DFT results

Task: estimate the PBE+D3(BJ) result for SnReS3Se (P3m1, trigonal).
Answer: atomic volume 20.2 Å3/atom

Q: What does PET-OMAD-S (machine-learned potential) give for LiTl2InF6 (Fm-3m) (-1% uniaxial strain along [001])?
A: The atomic volume is 14.7 Å3/atom.

Q: What does MACE-MPA-0 (machine-learned potential) give for Zr2Rh4AlSb (R-3m, rhombohedral) (+2% isotropic strain within the (0001) plane)?
A: The atomic volume is 17.1 Å3/atom.

Task: estimate the DFT-PBE result for ordered W0.5Mo0.5O3 (P4mm, tetragonal) (-1% isotropic strain within the (001) plane).
Answer: atomic volume 14.4 Å3/atom

Q: What does DFT-PBEsol give for C49 HfSi2 (Cmcm)?
A: The atomic volume is 15.9 Å3/atom.
Experimentally, it has a volume of 16.23 Å³/atom (diffraction).

Task: estimate the DFT-PBE result for Fe4N (Pm-3m, cubic) (remark: doubtful).
Answer: atomic volume 10.9 Å3/atom
As measured, Fe4N (P-43m) has a volume of 10.89 Å³/atom (diffraction).

Q: What does Stillinger-Weber (force field) give for ordered Zn0.5Hg0.5Se0.5Te0.5 (Pmm2, orthorhombic) (+0.5% isotropic strain within the (100) plane)?
A: The atomic volume is 28.1 Å3/atom.

Q: What does DFT-PBEsol give for klockmannite CuSe?
A: The atomic volume is 19.6 Å3/atom.
As measured, CuSe (P63/mmc) has a volume of 19.31 Å³/atom (diffraction).

Task: estimate the PET-OMAD-S (machine-learned potential) result for BaTe2 (I4/mcm, tetragonal) (+2% isotropic strain within the (001) plane).
Answer: atomic volume 38.2 Å3/atom

Task: estimate the DFT-PBEsol result for W6RhPt (P4/mmm, tetragonal).
Answer: atomic volume 15.3 Å3/atom

Q: What does DFT-PBEsol give for FePtPdNi (Pmmm, orthorhombic) (-1.2% isotropic strain within the (100) plane)?
A: The atomic volume is 12.9 Å3/atom.

Task: estimate the DFT-PBE result for Ag3CdNiSe4 (P-43m) (-0.5% uniaxial strain along [001]).
Answer: atomic volume 25.4 Å3/atom

Q: What does DFT-PBE give for Mn3O2F4 (Pmn21)?
A: The atomic volume is 11.8 Å3/atom.

Task: estimate the PET-OMat-S (machine-learned potential) result for CrWHfN3 (P3m1, trigonal) (remark: not the ground state).
Answer: atomic volume 10.2 Å3/atom

Task: estimate the DFT (LDA) result for KH2PO3Te (Cm, monoclinic).
Answer: atomic volume 15.1 Å3/atom

Task: estimate the MACE-MPA-0 (machine-learned potential) result for Mn3Cd3O8 (C2/m, monoclinic) (+1.5% [010] uniaxial strain).
Answer: atomic volume 12.9 Å3/atom